GaAlSb2 in #115, biaxially strained by +2.25% in the (001) plane, cell otherwise fixed; PBE0 (remark: doubtful); calculated E_g: 1.4 eV
Li in Fm-3m; GGA-PBE; density of states N(E) averaged over approximately E_F ± 0.4 eV: 0.475 states/eV per atom; energy relative to the body-centred cubic (bcc) structure: -5.66 meV atom⁻¹
B2 YMg; r²SCAN; ρ(300 K): 31 μΩ cm
PtAg2 in #164; MACE-MPA-0 (machine-learned potential); volume per atom: 17 A^3/atom
c-BN, P = 8 GPa; PET-OMat-S (machine-learned potential); volume per atom: 6 A^3/atom; vs experiment: BN (F-43m) at ambient pressure: volume = 5.91 Å³/atom (diffraction)
AlB2-type NbB2 in P6/mmm; DFT-LDA; density of states N(E) averaged over approximately E_F ± 0.2 eV: 0.333 states/eV per atom; ⟨v_F⟩: 8.296 10⁵ m/s
Pb2HgTe3 in #164; mBJ (remark: doubtful: so small a gap may close between the k-points); calculated E_g: 0.0 eV
YNiSb in #216, P = 4.5 GPa; GGA-PBEsol; total (electronic + ionic) dielectric constant: 20